DFT results

- In₃GaP₄ (Pmm2, no. 25): HSE06 calculated widest gap near the Fermi level 1.561 eV, calculated gap between filled and empty levels 1.561 eV; vs observed: In0.75Ga0.25P (P63mc): band gap 1.6 eV (nanostructure, 10 K, photoluminescence assigned to band-to-band emission)
- modified spinel Zn₂SiO₄, Ni incorporated on the Si sublattice (NiSi), 1 out of 4: HSEsol (remark: doubtful: the moment doesn't fit the electron count, so bands are partly filled on this k-mesh) calculated widest gap near the Fermi level 1.861 eV, calculated gap between filled and empty levels 0.000 eV, net spin moment of the cell 3 μB, largest spin moment on one atom 2.045 μB; vs observed: undoped Zn2SiO4 (willemite, R-3): band gap 5.4 eV
- AsSeCl, neutral antisite As on the Se sublattice (AsSe) in a sheet, supercell size: 36 atoms: HSEsol calculated widest gap near the Fermi level 1.726 eV, largest spin moment on one atom 0.100 μB
- Ga₄Al₃As₇ (Imm2, no. 44): HSE06 calculated widest gap near the Fermi level 1.869 eV, calculated gap between filled and empty levels 1.869 eV
- Ga₂AlAs₃ (C222₁, no. 20), Zn incorporated on the Ga sublattice (ZnGa) (site 1 of 2), 1 out of 8: HSE06 calculated widest gap near the Fermi level 1.672 eV, calculated gap between filled and empty levels 0.000 eV
- HgTl₂SnI₄ (C2/m, no. 12), neutral He at an interstitial site (Heᵢ), supercell size: 24 atoms: LAK calculated widest gap near the Fermi level 1.839 eV, calculated gap between filled and empty levels 1.839 eV
- Ba₂Si (Pnma, no. 62), P incorporated on the Si sublattice (PSi), 1 out of 8: HSE06 calculated widest gap near the Fermi level 0.358 eV, calculated gap between filled and empty levels 0.000 eV
- SrZrP₂O₈ (P1̄, no. 2), Y incorporated on the Zr sublattice (YZr), 1 out of 4: DD-RSH-CAM calculated widest gap near the Fermi level 4.834 eV, calculated gap between filled and empty levels 3.449 eV, net spin moment of the cell 1 μB, largest spin moment on one atom 0.638 μB
- Sn₃Pt₂S₈Se₂ (P3m1, no. 156), neutral S monovacancy (VS) (site 3 of 8), supercell size: 60 atoms: HSE06+D3(BJ) calculated widest gap near the Fermi level 0.997 eV, calculated gap between filled and empty levels 0.997 eV
- Mg₂Cd₃Te₅ (Cm, no. 8), Hg incorporated on the Cd sublattice (HgCd) (site 1 of 2), 1 out of 9: MGGAC calculated widest gap near the Fermi level 2.544 eV, calculated gap between filled and empty levels 2.544 eV; vs observed: Cd0.6Mg0.4Te (alloy, F-43m): band gap 2.35 eV (film, 5 K)
- KZnB₃O₆ (P1̄, no. 2): LDA calculated widest gap near the Fermi level 4.332 eV, calculated gap between filled and empty levels 4.332 eV
- BaZrO₃ (R3̄c, no. 167), Sb incorporated on the Zr sublattice (SbZr), 1 out of 6: r²SCAN calculated widest gap near the Fermi level 2.858 eV, calculated gap between filled and empty levels 0.369 eV; vs observed: undoped BaZrO3 (perovskite, Pm-3m): band gap 5.0 eV (powder, optical spectroscopy)
- Li₃AlGa₂O₆ (Cm, no. 8), neutral O monovacancy (VO) (site 2 of 4), supercell size: 36 atoms: evGW@r2SCAN calculated widest gap near the Fermi level 4.327 eV, calculated gap between filled and empty levels 4.327 eV
- 2H-YCuO2 (P63/mmc): HSE06 calculated widest gap near the Fermi level 3.944 eV, calculated gap between filled and empty levels 3.944 eV; vs observed: YCuO2 (phase not stated): optical gap 3.5 eV
- CaV2O5 (P21/m): GW (G0W0 from r2SCAN) (remark: doubtful) calculated widest gap near the Fermi level 2.666 eV
- Pb₂SSe (Pmmm, no. 47), P incorporated on the S sublattice (PS) (site 1 of 2), 1 out of 6: HSE06 calculated widest gap near the Fermi level 0.438 eV, calculated gap between filled and empty levels 0.000 eV; vs observed: undoped PbS0.5Se0.5 (alloy, Fm-3m): band gap 0.33 eV (300 K)